Crystal; Symmetry; Theory; Remark; Result; observed
TaSi6CGe6; R3m, rhombohedral; DFT-PBEsol; -; DOS within ~0.4 eV of EF 0.278 states/eV per atom; -
NbPt3Se6Te2; P3m1, trigonal; SCAN+rVV10; -; DOS within ~0.4 eV of EF 0.315 states/eV per atom; -
PuAl3; Pm-3m, cubic; TM; -; "DOS within ~0.4 eV of EF 1.007 states/eV per atom; maximum local spin moment 5.117 Bohr magnetons"; -
MnFeCo2Pt6; P2_1/m, monoclinic; DFT-r2SCAN; not the ground state; "DOS within ~0.4 eV of EF 0.625 states/eV per atom; spin polarization around the Fermi energy -31.45 %; maximum local spin moment 4.077 Bohr magnetons"; -
Cr2Se3; P-31c, trigonal; MS1; -; "DOS within ~0.4 eV of EF 0.074 states/eV per atom; spin polarization around the Fermi energy 89.19 %; maximum local spin moment 3.077 Bohr magnetons"; Cr2Se3 (R-3): ordered moment 2.6 μB (for Cr, 6.5 K, quoted from the magnetic structure study of Adachi et al.)
Ag2PdAu9; C2/m; optB86b-vdW; -; DOS within ~0.4 eV of EF 0.309 states/eV per atom; -
Rb2NaTa3Se9; P-3m1; vdW-DF-C09; -; DOS within ~0.4 eV of EF 0.391 states/eV per atom; -
Pb5Ge6C; Pm; DFT-HSE06; -; DOS within ~0.4 eV of EF 0.343 states/eV per atom; -